Computed values

BiNbSe4, 2D sheet by SCAN -> work function 5.63 eV
Pb2MgMoO6 (space group I4/m) by PBE -> formation enthalpy -1.83 eV per atom
GaAlSb2 (space group Pmn21) by PBE -> formation enthalpy -0.16 eV per atom
K2NaGaAs2 (space group Ibam), -3% (001) biaxial strain by WC -> electron effective mass m* 0.13 m_0
W2MoReTe8 (space group Pm) by PBE (remark: doubtful: it includes the strain energy of another functional's geometry) -> formation enthalpy -0.04 eV per atom
HfVN2 (space group P-6m2) by PBEsol -> electronic density of states near the Fermi level (within about 0.2 eV) 0.433 states/eV per atom, ⟨v_F⟩ 3.337 10⁵ m/s
Be3CaO4 (space group I-42m) by HSE06 -> calculated band gap E_g 6.77 eV
ordered SnS1.75Se0.25 (space group R3m) by PBEsol -> calculated direct band gap 0.853 eV
AlNi (space group R-3m) by r2SCAN -> atomic volume 12.2 A^3/atom [expt.: AlNi (Pm-3m): volume = 11.96 Å³/atom (diffraction)]
PtSeTe (space group P3m1), at a pressure of 0.5 GPa by vdW-DF2 (remark: doubtful: it relaxed to a cell whose proportions differ from the given one's by over 8%) -> electronic density of states near the Fermi level (within about 0.2 eV) 0.319 states/eV per atom, ⟨v_F⟩ 4.139 10⁵ m/s
MgZn2S2Se (space group P3m1), at a pressure of 2 GPa by PBE -> cell parameter a 3.932 Å, c 9.656 Å, D_calc 3.830 g cm⁻³, mean nearest-neighbour distance 2.365 Å
rhombohedral double perovskite Ba2LaIrO6, -1.2% (0001) biaxial strain by revPBE -> net magnetization 0.20 μ_B/atom
Sr2PdAu3Ge4 (space group I2_12_12_1) by LAK (remark: doubtful: it includes the strain energy of another functional's geometry) -> ΔE vs. C222 order 0.671 meV/atom
V2CSi (space group R-3m) by PET-MAD-S 1.6 (machine-learned potential) -> bulk modulus K 177 GPa
vanadium diselenide (space group P-3m1) by PBE+D3(BJ) (remark: not the ground state) -> elastic tensor component C12 12.84 GPa, elastic tensor component C13 16.85 GPa, elastic tensor component C33 46.84 GPa, elastic tensor component C44 24.31 GPa, largest local magnetic moment (spin contribution) 0.485 μ_B, ν_H 0.168
zinc blende gallium arsenide, -3% strain along [001], no Poisson relaxation by MACE-MPA-0 (machine-learned potential) (remark: without LO-TO splitting) -> highest optical phonon frequency at Γ 258 cm⁻¹ [expt.: unstrained GaAs (F-43m): highest zone-centre phonon = 269 cm⁻¹ (far-infrared ellipsometry)]
ordered Al0.25Ga0.75N (space group P3m1) by r2SCAN -> lowest zone-center optical phonon frequency (negative if imaginary) 111.2 cm⁻¹
PtNi3Ge4 (space group Pmc2_1), +1.5% axial strain in the [100] direction by SevenNet-0 (machine-learned potential) -> strain energy 0.469 meV/atom, uniaxial stress (tension positive) 0.706 GPa
BaSrTi2O6 (space group Fm-3m) by PBEsol -> electron effective mass m* 0.56 m_0
platinum diselenide, 2D sheet, uniaxial ΔL/L_0 = +1.2% along the in-plane direction orthogonal to a shortest lattice vector by PBE (remark: doubtful) -> electron effective mass m* 0.30 m_0
Zn6MnO8 (space group Fm-3m) by r2SCAN -> largest local magnetic moment (spin contribution) 2.562 μ_B
zirconium disulfide, 2D sheet, biaxial strain ε_∥ = +1% by HSE06@PBE -> calculated direct band gap 2.911 eV
CuF2, sheet by PBEsol -> mean nearest-neighbour distance 1.916 Å, vertical distance between the top and bottom atoms 1.894 Å, cell parameter a 3.400 Å, lattice constant b 5.226 Å, mean distance d_avg of the 4 nearest atoms from the Cu site 1.919 Å
ordered PbZr0.5Ti0.5O3 (space group P4mm), P4mm chemical order, 67% hetero-pairs by r2SCANh -> calculated band gap E_g 3.51 eV
B2 TiRu by optB88-vdW (remark: without LO-TO splitting) -> highest optical phonon frequency at Γ 213 cm⁻¹
YGdO3 (space group P3m1) by LDA (VWN) -> net magnetization 1.40 μ_B/atom
ordered PtNiGe0.5Si1.5 (space group Pm), +2% (010) biaxial strain by PBE -> calculated band gap E_g 0.00 eV
MnNi2 (space group P-3m1) by r2SCAN -> lowest zone-center optical phonon frequency (negative if imaginary) 121.4 cm⁻¹
Ti2Nb3VN6 (space group Cm) by PBE -> formation enthalpy -1.22 eV per atom
MnFeCo2Ni4 (space group Pmm2), -1% axial strain in the [100] direction by PBE -> net magnetization 1.41 μ_B/atom
ScAlP2 (space group P3m1), at a pressure of 2 GPa by PBE -> atomic volume 22.9 A^3/atom
TiPt3SSe7 (space group Pm), +2.4% axial strain in the [010] direction by PBE -> electronic density of states near the Fermi level (within about 0.4 eV) 0.234 states/eV per atom